CePtIn (P-62m): theory against experiment

Band gap
- calculated, OFR2: 0.00 eV
- calculated, hybrid DFT (HSE06): 0.00 eV
- calculated, RPBE+SOC: 0.00 eV
- calculated, DFT (r2SCAN): 0.00 eV
- calculated, DFT-PBEsol: 0.00 eV
- calculated, TM: 0.00 eV
- calculated, DFT (LDA): 0.00 eV
- calculated, DFT-PBE: 0.00 eV
- expt.: 0 eV (a metal, no gap)

Lattice constant a
- calculated, DFT (LDA): 7.409 Å
- calculated, DFT-PBEsol: 7.489 Å
- expt.: 7.653 Å

Lattice constant c
- calculated, DFT-PBEsol: 4.058 Å
- calculated, DFT (LDA): 4.035 Å
- expt.: 4.068 Å